Computed values

| Formula | Symmetry | Case | Method | Remark | Result | experiment |
|---|---|---|---|---|---|---|
| α-Si3N4 | #159 | +1% (0001) biaxial strain, out-of-plane dimension fixed | PET-MAD-S 1.6 (machine-learned potential) | - | energy relative to the unstrained cell 3.466 meV/atom; mean in-plane stress, positive in tension 5.220 GPa | - |
| PdAu | #44 | - | SevenNet-l3i5 (machine-learned potential) | - | formation energy -0.1 eV per atom | - |
| KFeTi2O6 | P4/mmm | - | optB88-vdW | doubtful: it includes the strain energy of another functional's geometry | formation energy -2.4 eV per atom | - |
| NaLi2F3 | #71 | pressurized to 4.5 GPa | SevenNet-l3i5 (machine-learned potential) | - | volume 9 Å³ per atom | - |
| orthorhombic NbPO5 | Pnma | - | rSCAN | - | computed band gap 2.8 eV | - |
| MgZn7O8 | Pm | -0.8% biaxial strain in the (010) plane | GGA-PBE | - | mean electron effective mass 0.18 electron masses | - |
| Mn3Co2PtGe6 | #65 | - | GGA-PBEsol | - | net magnetic moment 0.4 μB per atom | - |
| Ag2CuSn | #6 | - | r²SCAN | doubtful: it includes the strain energy of another functional's geometry | formation energy 0.1 eV per atom | - |
| MnCoPdNi | #25 | under biaxial strain of -2% in the (001) plane | LDA | - | net magnetic moment 1.1 μB per atom | - |
| alpha-AlPO4 | - | - | GGA-PBE | - | volume 14 Å³ per atom | volume = 12.89 Å³/atom (diffraction) |
| Ni2AsBr | #156 | pressurized to 4 GPa | rVV10 | - | lattice constant a 3.590 Å; density 6.172 g/cm³; mean distance to the nearest neighbour 2.369 Å; mean distance from the Ni site to its 7 nearest neighbours 2.463 Å | - |
| SnGe2Si | Cm | +3% uniaxial strain along [100] | HSE | - | computed smallest direct gap 0.207 eV | - |
| Mg2TiSiO6 | #8 | - | r²SCAN | doubtful | mean electron effective mass 1.75 electron masses | - |
| Ca3Sr | #194 | - | PET-MAD-S 1.6 (machine-learned potential) | - | volume 47 Å³ per atom | - |
| NiAs-type CrSb | - | starting from the P63/mmc structure | r²SCAN | doubtful: it includes the strain energy of another functional's geometry | formation energy -0.1 eV per atom | formation enthalpy = -5.999 kJ/mol (powder, 298 K, high-temperature direct synthesis calorimetry) |
| FePt3Ni2 | #10 | under biaxial strain of -1.6% in the (001) plane | PET-OMat-S (machine-learned potential) | - | volume 13 Å³ per atom | - |
| LiFeNbO4 | #74 | in the ferromagnetic phase | GGA-PBE | - | net magnetic moment 0.6 μB per atom | - |
| NbWO4 | I-4m2 | - | GGA-PBEsol | - | elastic constant C33 318.6 GPa; elastic constant C44 46.50 GPa; Poisson's ratio (Hill average) 0.282; longitudinal speed of sound in a polycrystal 6.588 km/s; transverse speed of sound in a polycrystal 3.627 km/s; elastic Debye temperature 539.6 K | - |
| A15 V3Pb | - | - | r²SCAN | - | density 9.585 g/cm³; mean distance to the nearest neighbour 2.572 Å; lattice constant a 4.997 Å; mean distance from the Pb site to its 12 nearest neighbours 2.793 Å | a = 4.937 Å (A15) |
| HgClI | P-4m2 | - | HSE06@PBE | - | computed band gap 1.7 eV | - |
| Sr3HfTi2O9 | P4/mmm | at 4 GPa | GGA-PBE | doubtful | hole mass (harmonic mean over directions) 1.300 m_e | - |
| Ge3Si3N8 | #9 | +2.4% (001) biaxial strain, out-of-plane dimension fixed | HSE06@PBE | - | computed band gap 4.1 eV | - |
| Ag5BiS4Cl2 | #38 | - | MACE-MPA-0 (machine-learned potential) | - | shear modulus (Hill average) 6.21 GPa; Young's modulus (Hill average) 17.55 GPa; Poisson's ratio (Hill average) 0.413; longitudinal speed of sound in a polycrystal 2.817 km/s; transverse speed of sound in a polycrystal 1.087 km/s; elastic Debye temperature 125.6 K | - |
| PbSi5Ge4C2 | Cm | +1% biaxial strain in the (001) plane | r²SCAN | - | lattice constant a 16.59 Å; lattice constant b 3.771 Å; lattice constant c 7.458 Å; density 4.834 g/cm³; mean distance to the nearest neighbour 2.148 Å; shortest distance from Pb to its first shell of neighbours 2.392 Å | - |
| IrNiSi2 | Pmn21 | - | r²SCAN | - | formation energy -0.6 eV per atom | - |
| VWS4 | #8 | - | r2SCAN+rVV10 | - | computed band gap 0.0 eV | - |
| rhombohedral Sb | - | under biaxial strain of +2.25% in the (11-20) plane | GGA-PBE | doubtful: the k-mesh, or the interpolation on it, may be too coarse | density of states within about 0.2 eV of the Fermi level 0.079 states/eV per atom | - |
| Cu8O2SeS | F-43m | - | GGA-PBEsol | - | computed band gap 1.2 eV | - |
| BAlSb2 | P-4m2 | - | MACE-MPA-0 (machine-learned potential) | - | volume 24 Å³ per atom | - |
| Ta2O5 | Cmmm | +3% biaxial strain in the (001) plane, other dimensions held | GGA-PBE | - | hole mass (harmonic mean over directions) 2.330 m_e; energy relative to the unstrained cell 39.43 meV/atom; mean in-plane stress, positive in tension 14.09 GPa | - |
| KFeCl3 | #62 | under biaxial strain of -1.5% in the (010) plane | GGA-PBEsol | - | volume 22 Å³ per atom | unstrained KFeCl3 (Pnma): volume = 23.70 Å³/atom (diffraction) |
| Ga8Se5S3 | Cm | - | r2SCAN+rVV10 | doubtful: it includes the strain energy of another functional's geometry | formation energy -0.7 eV per atom | - |